We ran DFT-PBEsol on ordered CdSe₀.₁₂₅S₀.₁₂₅Te₀.₇₅ in Pm (remark: doubtful: the gap is so narrow that the bands may be inverted) and found that its harmonic mean of the directional hole effective masses is 0.116 m0.
We ran SOGGA on Mn6CN2 in P-31m and found that its DOS near EF (about ±0.4 eV) is 0.792 states/eV per atom, its near-EF spin polarization is 14.73 % and its highest spin magnetic moment among all atomic sites is 2.099 μB.
We ran DFT-PBEsol on CoPt₃Ni₄ in P4/mmm and found that its elastic modulus C13 is 202.0 GPa, its elastic modulus C33 is 300.5 GPa, its elastic modulus C44 is 140.4 GPa, its highest spin magnetic moment among all atomic sites is 1.853 μB and its Poisson's ratio (Hill) is 0.315.
When NaScGe2O6 in C2/c is calculated with DFT-PBEsol, the mean atomic volume is 12.4 Å³ per atom. In the lab, it shows a volume of 12.38 Å³/atom (293 K, diffraction).